Formula & Symmetry & System & Method & Result & measured \\
\hline
wurtzite MgTe & P63mc & - & GGA-PBEsol & c$_{33}$ 56.20 GPa; c$_{44}$ 9.84 GPa; Hill-averaged Poisson ratio 0.362; longitudinal acoustic velocity (polycrystalline average) 3.688 km s⁻¹; polycrystalline shear wave velocity 1.717 km s⁻¹; elastic-constant Debye temperature T$_{D}$ 178.7 K & - \\
wurtzite BP & - & - & GGA-PBEsol & c$_{33}$ 464.4 GPa; c$_{44}$ 133.7 GPa; Hill-averaged Poisson ratio 0.135; empirically estimated Vickers hardness 24.72 GPa; longitudinal acoustic velocity (polycrystalline average) 11.37 km s⁻¹; polycrystalline shear wave velocity 7.382 km s⁻¹ & BP (F-43m): Poisson's ratio = 0.19; BP (sphalerite, F-43m): microindentation hardness = 37 GPa (low-temperature form) \\
NbTa2VC4 & P4/mmm & - & GGA-PBEsol & c$_{33}$ 706.6 GPa; c$_{44}$ 178.1 GPa; Hill-averaged Poisson ratio 0.231; longitudinal acoustic velocity (polycrystalline average) 7.519 km s⁻¹; polycrystalline shear wave velocity 4.446 km s⁻¹; elastic-constant Debye temperature T$_{D}$ 669.2 K & - \\
CuPt-type InGaP$_{2}$ & - & - & GGA-PBEsol & c$_{33}$ 148.9 GPa; c$_{44}$ 35.60 GPa; Hill-averaged Poisson ratio 0.269; empirically estimated Vickers hardness 6.035 GPa; longitudinal acoustic velocity (polycrystalline average) 5.301 km s⁻¹; polycrystalline shear wave velocity 2.978 km s⁻¹ & - \\
VNb$_{2}$CN$_{2}$ & I4/mmm & - & GGA-PBEsol & c$_{33}$ 389.7 GPa; c$_{44}$ 115.1 GPa; unscreened plasma energy averaged over polarisation directions 7.454 eV; Drude ħω_p (ab-plane component) 8.393 eV; c-axis Drude plasma frequency 5.078 eV; ρ × λ (directional average) 5.618 10⁻¹⁶ Ω m² & - \\
2H-SnS$_{2}$ & P$\bar{3}$m1 & (0001) biaxial strain, ε = -0.8% & PBE+D3(BJ) & c$_{33}$ 31.82 GPa; c$_{44}$ 10.87 GPa; strain energy E$_{s}$ 1.524 meV/atom; average in-plane normal stress (+ tensile, − compressive) -1.191 GPa; Hill-averaged Poisson ratio 0.241 & unstrained SnS2 (2H (also labelled 1T), trigonal berndtite, P-3m1): C33 = 39 GPa (single crystal, 295 K, rho*v_L^2 from time-domain Brillouin scattering velocity) \\
ZnSiN$_{2}$ & R3m & (0001) biaxial strain, ε = -1.5% & GGA-PBEsol & c$_{33}$ 400.1 GPa; c$_{44}$ 75.87 GPa; strain energy E$_{s}$ 6.749 meV/atom; average in-plane normal stress (+ tensile, − compressive) -6.447 GPa; Hill-averaged Poisson ratio 0.297; longitudinal acoustic velocity (polycrystalline average) 8.171 km s⁻¹ & - \\
LaRuC & P4/nmm & - & r²SCAN & c$_{33}$ 71.08 GPa; c$_{44}$ 11.63 GPa; unscreened plasma energy averaged over polarisation directions 3.343 eV; Drude ħω_p (ab-plane component) 3.421 eV; c-axis Drude plasma frequency 3.180 eV; ρ × λ (directional average) 14.67 10⁻¹⁶ Ω m² & - \\
HfWNbC$_{3}$ & P3m1 & - & GGA-PBEsol & c$_{33}$ 538.6 GPa; c$_{44}$ 250.0 GPa; unscreened plasma energy averaged over polarisation directions 4.743 eV; Drude ħω_p (ab-plane component) 4.646 eV; c-axis Drude plasma frequency 4.931 eV; ρ × λ (directional average) 12.96 10⁻¹⁶ Ω m² & - \\
TaTiAl2 & P4/mmm & 1 + 1 superlattice & r²SCAN & c$_{33}$ 219.0 GPa; c$_{44}$ 127.1 GPa; unscreened plasma energy averaged over polarisation directions 5.252 eV; Drude ħω_p (ab-plane component) 5.290 eV; c-axis Drude plasma frequency 5.175 eV; ρ × λ (directional average) 10.40 10⁻¹⁶ Ω m² & - \\
Be & P6$_{3}$/mmc & - & r²SCAN & c$_{33}$ 394.2 GPa; c$_{44}$ 173.2 GPa; unscreened plasma energy averaged over polarisation directions 5.830 eV; Drude ħω_p (ab-plane component) 6.261 eV; c-axis Drude plasma frequency 4.854 eV; ρ × λ (directional average) 19.58 10⁻¹⁶ Ω m² & C33 = 336 GPa (hcp, single crystal, 298 K), C44 = 162.5 GPa (single crystal, 298 K, adiabatic) \\
ThCr2Si2-type LaCo$_{2}$Si$_{2}$ & I4/mmm & - & GGA-PBEsol & c$_{33}$ 155.6 GPa; c$_{44}$ 108.9 GPa; Hill-averaged Poisson ratio 0.250; longitudinal acoustic velocity (polycrystalline average) 5.967 km s⁻¹; polycrystalline shear wave velocity 3.446 km s⁻¹; elastic-constant Debye temperature T$_{D}$ 456.2 K & - \\
NbWCo6 & P-6m2 & - & r²SCAN & c$_{33}$ 539.6 GPa; c$_{44}$ 128.1 GPa; Hill-averaged Poisson ratio 0.283; longitudinal acoustic velocity (polycrystalline average) 6.472 km s⁻¹; polycrystalline shear wave velocity 3.563 km s⁻¹; elastic-constant Debye temperature T$_{D}$ 524.9 K & - \\
WVN & P4/nmm & - & GGA-PBEsol & c$_{33}$ 529.2 GPa; c$_{44}$ 116.1 GPa; unscreened plasma energy averaged over polarisation directions 6.395 eV; Drude ħω_p (ab-plane component) 7.630 eV; c-axis Drude plasma frequency 2.501 eV; ρ × λ (directional average) 8.276 10⁻¹⁶ Ω m² & - \\
ScInYN$_{3}$ & P3m1 & - & GGA-PBEsol & c$_{33}$ 344.2 GPa; c$_{44}$ 88.27 GPa; Hill-averaged Poisson ratio 0.261; longitudinal acoustic velocity (polycrystalline average) 7.145 km s⁻¹; polycrystalline shear wave velocity 4.062 km s⁻¹; elastic-constant Debye temperature T$_{D}$ 577.3 K & - \\
ZrTi2HfN4 & P4mm & - & GGA-PBEsol & c$_{33}$ 569.6 GPa; c$_{44}$ 137.4 GPa; Hill-averaged Poisson ratio 0.240; longitudinal acoustic velocity (polycrystalline average) 7.778 km s⁻¹; polycrystalline shear wave velocity 4.548 km s⁻¹; elastic-constant Debye temperature T$_{D}$ 683.7 K & - \\
BaCO3 & R3m & +3% uniaxial strain along [0001] & GGA-PBEsol & c$_{33}$ 42.04 GPa; c$_{44}$ 19.48 GPa; strain energy E$_{s}$ 0.813 meV/atom; σ$_{uniaxial}$ (tensile > 0) 0.749 GPa; Hill-averaged Poisson ratio 0.289; longitudinal acoustic velocity (polycrystalline average) 4.290 km s⁻¹ & - \\
Mo2Al3 & I4/mmm & - & GGA-PBEsol & c$_{33}$ 262.5 GPa; c$_{44}$ 101.1 GPa; Hill-averaged Poisson ratio 0.313 & - \\
Cd$_{3}$STe$_{2}$ & I$\bar{4}$m2 & - & GGA-PBEsol & c$_{33}$ 56.49 GPa; c$_{44}$ 19.68 GPa; Hill-averaged Poisson ratio 0.359; longitudinal acoustic velocity (polycrystalline average) 3.446 km s⁻¹; polycrystalline shear wave velocity 1.618 km s⁻¹; elastic-constant Debye temperature T$_{D}$ 172.9 K & - \\
ZrSiC2 & P3m1 & - & GGA-PBEsol & c$_{33}$ 226.3 GPa; c$_{44}$ 32.37 GPa; Hill-averaged Poisson ratio 0.357; longitudinal acoustic velocity (polycrystalline average) 7.201 km s⁻¹; polycrystalline shear wave velocity 3.396 km s⁻¹; elastic-constant Debye temperature T$_{D}$ 481.7 K & - \\
AgCl & P6$_{3}$mc & - & GGA-PBEsol & c$_{33}$ 39.12 GPa; c$_{44}$ 2.02 GPa; Hill-averaged Poisson ratio 0.471; longitudinal acoustic velocity (polycrystalline average) 2.993 km s⁻¹; polycrystalline shear wave velocity 0.703 km s⁻¹; elastic-constant Debye temperature T$_{D}$ 81.25 K & AgCl (Fm-3m): Debye temperature = 180 K (calorimetric, Debye fit near T = 0.3 theta); AgCl (cerargyrite, Fm-3m): Poisson's ratio = 0.41; AgCl (rock salt, Fm-3m): longitudinal speed of sound = 3.114 km/s (295 K, Hill average of single-crystal elastic constants, ultrasonic pulse), transverse speed of sound = 1.194 km/s (295 K, Hill average of single-crystal elastic constants, ultrasonic pulse) \\
Y2AlN3 & P-3m1 & - & GGA-PBEsol & c$_{33}$ 378.2 GPa; c$_{44}$ 109.2 GPa; Hill-averaged Poisson ratio 0.279; longitudinal acoustic velocity (polycrystalline average) 7.541 km s⁻¹; polycrystalline shear wave velocity 4.177 km s⁻¹; elastic-constant Debye temperature T$_{D}$ 600.1 K & - \\
In$_{2}$NAs & P$\bar{4}$m2 & - & GGA-PBEsol & c$_{33}$ 103.1 GPa; c$_{44}$ 33.85 GPa; Hill-averaged Poisson ratio 0.357; empirically estimated Vickers hardness 3.942 GPa; longitudinal acoustic velocity (polycrystalline average) 4.338 km s⁻¹; polycrystalline shear wave velocity 2.043 km s⁻¹ & - \\
alpha-GeTe & R3m & (0001) biaxial strain, ε = -1% & GGA-PBEsol & c$_{33}$ 56.52 GPa; c$_{44}$ 45.58 GPa; strain energy E$_{s}$ 1.729 meV/atom; average in-plane normal stress (+ tensile, − compressive) -1.052 GPa; Hill-averaged Poisson ratio 0.196; longitudinal acoustic velocity (polycrystalline average) 3.792 km s⁻¹ & unstrained GeTe (R3m): Poisson's ratio = 0.27 (resonant ultrasound spectroscopy at room temperature), longitudinal speed of sound = 3.3 km/s (polycrystal, resonant ultrasound spectroscopy) \\
NaFeAs & P4/nmm & - & GGA-PBEsol & c$_{33}$ 57.29 GPa; c$_{44}$ 28.28 GPa; Hill-averaged Poisson ratio 0.226; longitudinal acoustic velocity (polycrystalline average) 4.437 km s⁻¹; polycrystalline shear wave velocity 2.639 km s⁻¹; elastic-constant Debye temperature T$_{D}$ 337.9 K & - \\
Ta$_{2}$VNbC$_{2}$ & P3m1 & - & GGA-PBEsol & c$_{33}$ 467.9 GPa; c$_{44}$ 94.54 GPa; unscreened plasma energy averaged over polarisation directions 2.497 eV; Drude ħω_p (ab-plane component) 2.484 eV; c-axis Drude plasma frequency 2.523 eV; ρ × λ (directional average) 31.35 10⁻¹⁶ Ω m² & - \\
wurtzite ZnSe & P6$_{3}$mc & - & GGA-PBEsol & c$_{33}$ 124.8 GPa; c$_{44}$ 23.29 GPa; Hill-averaged Poisson ratio 0.314; longitudinal acoustic velocity (polycrystalline average) 4.379 km s⁻¹; polycrystalline shear wave velocity 2.281 km s⁻¹; elastic-constant Debye temperature T$_{D}$ 269.9 K & ZnSe (F-43m): longitudinal speed of sound = 4.58 km/s, transverse speed of sound = 2.46 km/s, Debye temperature = 270 K (calorimetric, T to 0 limit, from fit to heat capacity data); ZnSe (zinc blende, F-43m): Poisson's ratio = 0.28 \\
TiTa$_{2}$VC$_{4}$ & P4/mmm & - & GGA-PBEsol & c$_{33}$ 723.3 GPa; c$_{44}$ 191.2 GPa; Hill-averaged Poisson ratio 0.208; longitudinal acoustic velocity (polycrystalline average) 7.795 km s⁻¹; polycrystalline shear wave velocity 4.731 km s⁻¹; elastic-constant Debye temperature T$_{D}$ 717.1 K & - \\
Zn$_{2}$SSe & P3m1 & - & GGA-PBEsol & c$_{33}$ 137.2 GPa; c$_{44}$ 25.40 GPa; Hill-averaged Poisson ratio 0.313; longitudinal acoustic velocity (polycrystalline average) 4.818 km s⁻¹; polycrystalline shear wave velocity 2.513 km s⁻¹; elastic-constant Debye temperature T$_{D}$ 304.8 K & - \\
wurtzite ZnS & P63mc & - & WC & c$_{33}$ 166.3 GPa; c$_{44}$ 28.77 GPa; Hill-averaged Poisson ratio 0.342; longitudinal acoustic velocity (polycrystalline average) 5.683 km s⁻¹; polycrystalline shear wave velocity 2.785 km s⁻¹; elastic-constant Debye temperature T$_{D}$ 348.0 K & C33 = 140 GPa (single crystal, ultrasonic), C44 = 28.6 GPa, Poisson's ratio = 0.31 (single crystal); ZnS (phase not stated): Debye temperature = 315 K; ZnS (sphalerite, F-43m): longitudinal speed of sound = 5.31 km/s (mean value for mineral), transverse speed of sound = 2.56 km/s \\
AlB2-type LuB$_{2}$ & - & - & GGA-PBEsol & c$_{33}$ 359.6 GPa; c$_{44}$ 190.9 GPa; unscreened plasma energy averaged over polarisation directions 5.900 eV; Drude ħω_p (ab-plane component) 6.008 eV; c-axis Drude plasma frequency 5.678 eV; ρ × λ (directional average) 10.04 10⁻¹⁶ Ω m² & - \\
AgCuAl3 & P3m1 & - & GGA-PBEsol & c$_{33}$ 186.1 GPa; c$_{44}$ 28.38 GPa; unscreened plasma energy averaged over polarisation directions 6.010 eV; Drude ħω_p (ab-plane component) 6.178 eV; c-axis Drude plasma frequency 5.661 eV; ρ × λ (directional average) 13.00 10⁻¹⁶ Ω m² & - \\